When Tl3AgBe2F8 [P-3m1] is calculated with r2SCAN meta-GGA, the volume per atom is 15 Å³/atom. When LiV3Co4Sb4 [I-42m] is calculated with r2SCAN meta-GGA, the volume per atom is 16 Å³/atom. We ran r²SCAN+U on Li2FePuO6 [R3] and found that its volume per atom is 11 Å³/atom. When LaIrIn4 [Cmcm] is calculated with r2SCAN meta-GGA, the volume per atom is 24 Å³/atom. When Y8GeP3Te4 [R-3m] is calculated with r²SCAN+rVV10, the volume per atom is 26 Å³/atom. We ran r2SCAN meta-GGA on Na3Ce2PrS6 [C2/m] and found that its volume per atom is 25 Å³/atom. When Tl5In2GaSe8 [P-42m] is calculated with r²SCAN+rVV10, the volume per atom is 28 Å³/atom. When Na2PuAgSb2 [Pmc21] is calculated with r²SCAN+rVV10, the volume per atom is 26 Å³/atom. When Fe3B7O13F [R3c] is calculated with r²SCAN+U, the volume per atom is 9 Å³/atom. We ran r2SCAN meta-GGA on TlNpO2(CO3) [P63/mmc] and found that its volume per atom is 15 Å³/atom. We ran r²SCAN+rVV10 on K3Mg2SnCl9 [P-3m1] and found that its volume per atom is 27 Å³/atom. We ran r²SCAN+rVV10 on K2ReBr4F2 [C2/m] and found that its volume per atom is 26 Å³/atom. When AlThSbO6 [P312] is calculated with r2SCAN meta-GGA, the volume per atom is 13 Å³/atom. When Sr2Pd4In3Sn [P-4m2] is calculated with r2SCAN meta-GGA, the volume per atom is 23 Å³/atom. When La2ZrFe9 [R-3m] is calculated with r2SCAN meta-GGA, the volume per atom is 16 Å³/atom. We ran r²SCAN+rVV10 on GeHTe [P-1] and found that its volume per atom is 24 Å³/atom. When AuAs3Te4 [I4/mmm] is calculated with r²SCAN+rVV10, the volume per atom is 25 Å³/atom. We ran r²SCAN+rVV10 on CaIn2SnBr6 [R3] and found that its volume per atom is 35 Å³/atom. We ran r2SCAN meta-GGA on Pd8In2S [Immm] and found that its volume per atom is 16 Å³/atom. When SrPb2CrCl8 [P2/m] is calculated with r²SCAN+U+rVV10, the volume per atom is 29 Å³/atom. When SmErS2Br2 [Pmm2] is calculated with r²SCAN+rVV10, the volume per atom is 29 Å³/atom. We ran r2SCAN meta-GGA on Nb2Ga3Al3 [P-4m2] and found that its volume per atom is 16 Å³/atom. We ran r²SCAN+rVV10 on C6H4BO2Cl [C2/c] and found that its volume per atom is 11 Å³/atom. In experiments on it, the volume is 11.58 Å³/atom (120 K, diffraction). When Ti4TaMn5 [P4/mmm] is calculated with r2SCAN meta-GGA, the volume per atom is 14 Å³/atom.